Calculated properties

Crystal; Space group; Case; Theory; Remark; Result; measured
rhombohedral LiYPo₂; R3̄m, #166; -; r2SCANh; -; calculated minimum vertical band gap 2.713 eV; -
trigonal BaMnOsO₆; P312, #149; magnetic ordering: UUD; DFT (PBEsol); doubtful; magnetization M 0.08 μB per atom; -
Nb4ReMo; Cmmm; at 6 GPa; DFT-LDA; -; DOS within ~0.2 eV of E_F 0.558 states/eV per atom; -
rhombohedral Zn₃Al₂S₅Se; R3, #146; (0001) biaxial strain, ε = +3%; AM05; -; calculated minimum vertical band gap 2.170 eV; -
zinc-blende GaSb; F-43m; -1.6% biaxial strain in the (001) plane; DFT-LDA; without LO-TO splitting; highest phonon wavenumber at q = 0 (without LO–TO splitting) 238 cm^-1; GaSb (F-43m): highest zone-centre phonon = 226 cm⁻¹ (by Raman scattering, on a bulk sample)
tetragonal CaLaCo₄As₄; P4/mmm, #123; -; WC; -; "DOS within ~0.2 eV of E_F 0.587 states/eV per atom; spin polarization ratio near the Fermi energy 6.84 %; maximum local spin moment 0.719 μ_B"; -
BaSrW2O8; I-4; -; RPA@r2SCAN; -; ΔH_f -2.80 eV per atom; -
orthorhombic CdBe₃S₃Se; Pmm2, #25; -; r2SCAN meta-GGA; -; θ_D from elastic constants 436.9 K; -
MnAl6Si2; P-62m; -; HISS; -; "DOS within ~0.2 eV of E_F 0.196 states/eV per atom; modulus of rigidity (Hill average) 69.57 GPa; Hill Young's modulus E_H 173.0 GPa; elastic stiffness constant C11 224.5 GPa; elastic stiffness constant C12 74.75 GPa; elastic stiffness constant C13 72.66 GPa"; -
rhombohedral Ga₂Al₃N₃P₂; R3m, #160; -; HSE06 hybrid DFT; -; calculated electronic band gap 0.00 eV; -
tetragonal SrNiSn₂Ge; I4mm, #107; -; r2SCAN meta-GGA; -; ΔH_f -0.45 eV per atom; -
tetragonal SmAu₂Ge₂; I4/mmm, #139; -; PBEsol+SOC; -; magnetization M 1.14 μB per atom; -